DFT results

triclinic W16Sr7SbO48 [P1, No. 1] by hybrid DFT (HSE06) → computed E_gap 1.1 eV
Nb6Mo5Os [Immm], (120) surface by DFT (r2SCAN) → γ_surf 3.0 J m-2
ilmenite-type MgGeO3 [R-3] by r2SCAN, harmonic → lowest optical phonon frequency ω_opt(Γ) in r2SCAN (< 0 if imaginary) 204 1/cm, largest vibrational wavenumber at the Brillouin-zone centre (r2SCAN, LO shift omitted) 714 1/cm, ω_min at cell-doubling q-points (r2SCAN, negative if imaginary) 120 1/cm, most negative vibrational frequency with the r2SCAN meta-GGA (0 if all frequencies are real) 0 1/cm, upper limit of the r2SCAN phonon spectrum 758 1/cm, mode-averaged phonon frequency ω_avg from the r2SCAN meta-GGA 428 1/cm; vs lab value: highest zone-centre phonon = 722 cm⁻¹ (powder, Raman and infrared spectroscopy)
tetragonal Nb2MgO6 [P4_2/mnm, No. 136] by hybrid DFT (HSE06) → computed minimum direct energy gap 3.62 eV, computed electronic band gap Eg with SOC included 3.58 eV; vs lab value: Nb2MgO6 (Pbcn): optical gap = 4.2 eV (single crystal, 15 K, optical absorption edge)
BaY6Si3B6O24F2 [P3m1] by hybrid DFT (HSE06) → cell volume per atom 11 Å³ per atom; vs lab value: BaY6Si3B6O24F2 (P3): volume = 10.99 Å³/atom (diffraction)
triclinic SnHgAg2Te2S2 [P1, No. 1], spin polarization neglected by r2SCAN+rVV10 → crystallographic density Dx 6.34 g/cm3, atomisation energy per atom 2.91 eV/atom
thortveitite-type Mg2P2O7 by hybrid DFT (HSE06) → computed minimum direct energy gap 7.76 eV, crystallographic density Dx 3.14 g/cm3, energy relative to the most stable decomposition products 6 meV per atom; vs lab value: Mg2P2O7 (monoclinic, P21/c): density = 3.058 g/cm³
B32 ZnLi by DFT (r2SCAN) → formation energy per atom -0.2 eV/atom
CdZn4Se5 [I-4m2] by hybrid DFT (HSE06) → computed E_gap 2.1 eV; vs lab value: Cd0.2Zn0.8Se (alloy, zincblende, F-43m): band gap = 2.37 eV (film, 300 K, spectroscopic ellipsometry)
PtAu [R-3m] by DFT (r2SCAN) (remark: 44% if the elements aren't told apart) → Wulff area fraction of the main facet family 33 %
tetragonal PtCo4 [I4/m, No. 87] by DFT (r2SCAN) → crystallographic density Dx 12.06 g/cm3, energy relative to the most stable decomposition products 57 meV per atom, atomisation energy per atom 4.92 eV/atom, density of states at the Fermi energy 0.89 per eV per atom
monoclinic InHgCuTe3 [Cm, No. 8] by r2SCAN+rVV10 → cell volume per atom 31 Å³ per atom
orthorhombic Ag2SrGeS4 [I222, No. 23] by hybrid DFT (HSE06) → computed minimum direct energy gap 1.61 eV
LiCuP [P4/nmm] by DFT (r2SCAN) → shear modulus 36 GPa, E 92 GPa
orthorhombic Al2ZnGeN4 [Pmn2_1, No. 31] by r2SCAN+rVV10 → formation energy per atom -1.0 eV/atom
orthorhombic Ag2PtSe [Cmcm, No. 63] by DFT (r2SCAN) → crystallographic density Dx 10.82 g/cm3, energy relative to the most stable decomposition products 98 meV per atom, atomisation energy per atom 3.59 eV/atom, density of states at the Fermi energy 0.14 per eV per atom